Calculated properties

PET-OMAD-S (machine-learned potential) gives Pd2AgCu3 [P4/mmm] a G_VRH of 36.89 GPa, a VRH Young's modulus of 102.5 GPa, an elastic stiffness c11 of 160.3 GPa, an elastic stiffness c12 of 152.4 GPa, an elastic stiffness c13 of 150.0 GPa and an elastic stiffness c33 of 165.8 GPa.

SevenNet-0 (machine-learned potential) gives Hf2TiV3In2C2 [Fmmm] a G_VRH of 58.70 GPa, a VRH Young's modulus of 159.3 GPa, a highest Gamma-point phonon wavenumber of the calculated cell of 699.7 cm-1, a ν (Hill average) of 0.357, a polycrystalline longitudinal sound velocity of 5.463 km s⁻¹ and a speed of sound (shear waves, polycrystal) of 2.578 km s⁻¹.

MACE-MPA-0 (machine-learned potential) gives CaLaPd6Au4 [Immm] a G_VRH of 41.99 GPa, a VRH Young's modulus of 111.5 GPa, a ν (Hill average) of 0.327, a polycrystalline longitudinal sound velocity of 3.818 km s⁻¹, a speed of sound (shear waves, polycrystal) of 1.934 km s⁻¹ and a Debye temperature Θ_D from the average sound velocity of 238.6 K.

PBEsol gives Cs2KCoH6 [Fm-3m] a G_VRH of 13.65 GPa, a VRH Young's modulus of 34.60 GPa, an elastic stiffness c11 of 37.84 GPa, an elastic stiffness c12 of 18.21 GPa and an elastic stiffness c44 of 17.03 GPa.

PET-MAD-S 1.6 (machine-learned potential) gives MgZn3Si4As8 [P1] a G_VRH of 40.42 GPa, a VRH Young's modulus of 100.9 GPa, a highest Gamma-point phonon wavenumber of the calculated cell of 401.6 cm-1, an enthalpy of mixing ΔH_mix from the Pna21 end members MgSiAs2 and ZnSiAs2 of 8.397 meV per atom, a ν (Hill average) of 0.248 and a polycrystalline longitudinal sound velocity of 5.244 km s⁻¹.

r2SCAN predicts that 2H-gallium antimonide has a G_VRH of 34.32 GPa, a VRH Young's modulus of 84.78 GPa, an energy relative to zinc blende of 13.62 meV per atom, a ν (Hill average) of 0.235 and an empirical-model Hv of 5.182 GPa. When GaSb (F-43m) is measured, the Young's modulus is 85 GPa (polycrystal, 298 K), the Poisson's ratio is 0.248 (isotropic average of measured elastic constants) and the Knoop hardness is 450 kgf/mm² (25 g load, orientation-dependent). When GaSb (phase not stated) is measured, the shear modulus is 34.2 GPa (isotropic average).

PBEsol gives CsYTeSe [R3m] a G_VRH of 19.21 GPa, a VRH Young's modulus of 48.40 GPa, an elastic stiffness c11 of 55.96 GPa, an elastic stiffness c12 of 20.85 GPa and an elastic stiffness c13 of 20.36 GPa.

PET-OMAD-S (machine-learned potential) gives SiGeO4 [C2221] a G_VRH of 28.73 GPa, a VRH Young's modulus of 54.61 GPa, a highest Gamma-point phonon wavenumber of the calculated cell of 1082 cm-1, an enthalpy of mixing ΔH_mix from the P41212 end members SiO2 and GeO2 of 13.30 meV per atom, a ν (Hill average) of -0.050 and a polycrystalline longitudinal sound velocity of 4.188 km s⁻¹.

SevenNet-l3i5 (machine-learned potential) predicts that LaAuSeTe [R-3m] has a G_VRH of 10.19 GPa, a VRH Young's modulus of 27.77 GPa, an elastic stiffness c11 of 73.41 GPa, an elastic stiffness c12 of 51.96 GPa, an elastic stiffness c13 of 14.71 GPa and an elastic stiffness c33 of 34.96 GPa.

PET-OMAD-S (machine-learned potential) gives Ag2CdSiTe4 [I-42m] a G_VRH of 15.20 GPa, a VRH Young's modulus of 40.99 GPa, an elastic stiffness c11 of 59.10 GPa, an elastic stiffness c12 of 40.32 GPa, an elastic stiffness c13 of 36.98 GPa and an elastic stiffness c33 of 59.31 GPa.

Stillinger-Weber (force field) gives HgZn4SeTe4 [Cm] a G_VRH of 21.82 GPa, a VRH Young's modulus of 58.05 GPa, a ν (Hill average) of 0.331, a polycrystalline longitudinal sound velocity of 3.726 km s⁻¹, a speed of sound (shear waves, polycrystal) of 1.875 km s⁻¹ and a Debye temperature Θ_D from the average sound velocity of 205.8 K.

HISS predicts that RbSnInBr6 [P312] has a G_VRH of 3.29 GPa, a VRH Young's modulus of 9.01 GPa, an elastic stiffness c11 of 21.61 GPa, an elastic stiffness c12 of 16.65 GPa, an elastic stiffness c13 of 7.89 GPa and an elastic stiffness c33 of 9.98 GPa.